First-principles data

formula; symmetry; case; functional; remark; result; experimental value
ordered Ge0.5Si0.5O2; No. 113; (001) in-plane biaxial strain of +0.8%; PET-OMAD-S (machine-learned potential); -; atomic volume 8.7 A^3/atom; -
SnWS2Se2; Pm; at 4 GPa; SCAN+rVV10; -; average DOS within approximately ±0.2 eV of the Fermi level 0.226 states/eV per atom; -
C20H24N4O10; No. 2; P = 1.5 GPa; HSE06+D3; -; calculated Eg (direct) 3.116 eV; -
CdSiP2; No. 122; uniaxially strained by -2.4% along [110], zero transverse strain; r²SCAN0+SOC; -; calculated VBM–CBM gap 2.78 eV; unstrained CdSiP2 (chalcopyrite, I-42d): band gap 2.1 eV (300 K)
SeTe; No. 12; (001) in-plane biaxial strain of -2%; r²SCAN+D3(BJ); -; "a-axis length 5.842 Å; b lattice parameter 8.664 Å; unit-cell parameter c 4.953 Å; D_calc 5.732 g/cc; mean nearest-neighbor separation 2.587 Å; minimum first-shell distance around Te 2.847 Å"; -
SrMgCoGa2; P4/mmm; spins alternating (100) planes; r2SCAN; -; maximum local spin moment 0.507 Bohr magnetons; -
ordered Cs0.5K0.5GeH3; No. 6; -; LDA; -; ΔEf -0.30 eV atom⁻¹; -
BaZnSn3; I4mm; -; MS1; -; average DOS within approximately ±0.2 eV of the Fermi level 0.353 states/eV per atom; -
In3GaAl2Sb5P; No. 8; same cell size and shape as In3GaAl2As5P; LDA; -; CBM effective mass 0.29 m0; -
Al6PAs2Sb3; No. 8; -; PBEsol; doubtful: it relaxed to a cell whose proportions differ from the given one's by over 8%; atomic volume 25.4 A^3/atom; -
IrNiCu5; Cm; -; PBEsol; -; ΔEf 0.08 eV atom⁻¹; -
NiVO4; No. 74; (001) in-plane biaxial strain of -1.2%; PBEsol+DMFT; -; "largest paramagnetic-state d-shell local moment at long times 0.922 Bohr magnetons; highest instantaneous on-site magnetic moment of the d electrons 1.429 Bohr magnetons"; -
Sr3AsClBr2; No. 123; (001) in-plane biaxial strain of +0.5%; TASK; -; calculated VBM–CBM gap 2.87 eV; -
Cs2SnPbSe6; P1; -; r2SCAN; -; calculated Eg (direct) 0.787 eV; -
AlGaS2Se; No. 36; -; rev-vdW-DF2; -; "photon energy at which the absorption coefficient reaches 10 μm⁻¹ 3.039 eV; optical reflectivity at a wavelength of 589 nm 25.62 %; n at 589 nm 3.050; imaginary part of the refractive index at 589 nm 0.000; n at 193 nm 2.577; imaginary part of the refractive index at 193 nm 2.293"; -
Co4Cu5; No. 139; -; SevenNet-0 (machine-learned potential); -; ΔEf 0.10 eV atom⁻¹; -
Pt2CoNiGe2; No. 115; -; v2-sregTM; -; average DOS within approximately ±0.2 eV of the Fermi level 0.438 states/eV per atom; -
BaCaCuZn4Ge3; No. 115; (001) in-plane biaxial strain of -3%; PBEsol; -; "average DOS within approximately ±0.4 eV of the Fermi level 0.294 states/eV per atom; strain energy Es 10.48 meV per atom; average of the two in-plane principal stresses (tension taken as positive) -3.329 GPa"; -
ordered GaTe0.5Se0.5; No. 186; (0001) in-plane biaxial strain of -1.6%; LDA; -; calculated Eg (direct) 0.600 eV; GaTe0.5Se0.5 (alloy, monoclinic, C2/m): band gap 1.8 eV (nanostructure, photoluminescence)
MgScRhPt; No. 216; -; WC; -; atomic volume 15.8 A^3/atom; -
TiVO4; No. 26; (001) in-plane biaxial strain of -0.75%; PBEsol; -; "a-axis length 3.752 Å; b lattice parameter 8.648 Å; unit-cell parameter c 5.821 Å; D_calc 2.862 g/cc; mean nearest-neighbor separation 1.809 Å; minimum first-shell distance around V 1.728 Å"; -
ScZr4TiGe4; No. 83; -; r2SCAN; -; "average DOS within approximately ±0.2 eV of the Fermi level 0.850 states/eV per atom; Hill shear modulus 81.98 GPa; VRH Young's modulus 202.3 GPa; C11 228.4 GPa; C12 74.72 GPa; C13 80.95 GPa"; -
CuAl3P2S2; No. 115; same cell size and shape as CuAl3P2Se2; r2SCAN; -; bulk modulus B0 61 GPa; -
ordered Cd0.5Zn0.5Se0.5Te0.5; No. 160; same cell size and shape as MgZnSeTe; PBEsol; -; "mean nearest-neighbor separation 2.564 Å; mean bond length between the Cd site and its 4 nearest neighbours 2.694 Å"; -